Simulation summary

PdNiTe₄ (space group P2/m), +0.75% shear deformation between [010] and [100] by PBE+D3(BJ) -> computed bandgap energy 0.00 eV
Ir₆MoSi₆ (space group P6/mmm) by PBE -> computed bandgap energy 0.00 eV
WMoSe₂Te₂ (space group P6̄m2) by rev-vdW-DF2 -> computed bandgap energy 0.45 eV
HfNb3O8 (space group P-42m) by optB88-vdW -> computed bandgap energy 0.00 eV
BP (boron phosphide) (space group P6̄m2), P6̄m2 symmetry prior to optimization by HSE03 -> computed bandgap energy 0.84 eV; vs experimental value: BP (adamantine, F-43m): band gap = 2.0 eV (300 K)
TaNbO₅ (space group Cmcm) by HSE06 -> computed bandgap energy 2.69 eV
KLaHf₂O₆ (space group I4̄2m), +3% uniaxial deformation along [001] by HSE06@PBE -> computed bandgap energy 6.15 eV
B₂PN, sheet, under an in-plane biaxial strain of -1.5% by PBEsol -> computed bandgap energy 1.48 eV
zinc blende ZnO by PBE -> computed bandgap energy 0.62 eV; vs experimental value: band gap = 3.27 eV (zinc blende)
CuAu-ordered GaP₀.₅As₀.₅ by HSE06 -> computed bandgap energy 1.90 eV; vs experimental value: GaP0.5As0.5 (alloy, F-43m): band gap = 2.0 eV (300 K)
ordered CdS₀.₅Se₀.₅ (space group P6₃mc) by LDA -> computed bandgap energy 0.49 eV
ordered In₀.₅Ga₀.₅S (space group P6̄m2), at p = 1 GPa by r2SCAN+D3(BJ)-ATM -> computed bandgap energy 1.55 eV
Si₃P₄ (space group P6₃/m), at p = 2 GPa by PBE0 -> computed bandgap energy 1.30 eV
1T-SnSSe, (0001) biaxial strain, ε = +0.8% by HSE06@PBE -> computed bandgap energy 1.38 eV; vs experimental value: SnSSe (alloy, P-3m1): band gap = 1.59 eV (nanostructure, diffuse reflectance)
rock salt tin(II) telluride, at p = 6 GPa by PW91 -> computed bandgap energy 0.00 eV; vs experimental value: SnTe (rock salt, Fm-3m) at ambient pressure: band gap = 0.18 eV
griceite (lithium fluoride), at p = 5 GPa by rSCAN -> computed bandgap energy 11.24 eV; vs experimental value: LiF (Fm-3m) at ambient pressure: band gap = 13.7 eV (single crystal, optical absorption)
MnBi2Te4 (space group R-3m), +1.5% uniaxial strain along [11-20] by PBE+D3(BJ) (remark: not the ground state) -> computed bandgap energy 0.37 eV; vs experimental value: unstrained MnBi2Te4 (R-3m): band gap = 0.17 eV (single crystal, 30 K, infrared interband onset)
ordered PbGe₀.₅Si₀.₅ (space group R3m), with the lattice vectors of Sn₂GeSi by PBEsol -> computed bandgap energy 0.00 eV
ordered GeS₀.₅Se₀.₅ (space group R3̄m), at p = 2 GPa by HSE06 (remark: doubtful: the step to a band edge, which was taken from another method's bands, may not hold here) -> computed bandgap energy 0.00 eV; vs experimental value: GeS0.5Se0.5 (alloy, Pnma) at ambient pressure: band gap = 1.28 eV (optical absorption)
ordered Hf₀.₅Ti₀.₅O₂ (space group P4̄m2) by HSE06 -> computed bandgap energy 3.85 eV; vs experimental value: Hf0.5Ti0.5O2 (orthorhombic, Pbcn): optical gap = 3.42 eV (film, annealed, indirect allowed transition, XPS Hf:Ti 0.38:0.62, optical absorption)
sarcopside-type Ni₃P₂O₈, at p = 9 GPa by HSE06 -> computed bandgap energy 4.88 eV; vs experimental value: Ni3P2O8 (P21/c) at ambient pressure: band gap = 4.74 eV (powder, diffuse reflectance)
CoFe (space group P6̄m2), +6.75% shear deformation between [0001] and [112̄0] by r²SCAN (remark: not the ground state) -> computed bandgap energy 0.00 eV; vs experimental value: unstrained CoFe (phase not stated): band gap = 0 eV (metallic, no gap)
SiO2 (space group P6422) by GLLB-SC -> computed bandgap energy 9.83 eV; vs experimental value: SiO2 (amorphous, fused silica): band gap = 9.0 eV (298 K)
ZnGaAlO4 (space group Imma) by GLLB-SC -> computed bandgap energy 5.59 eV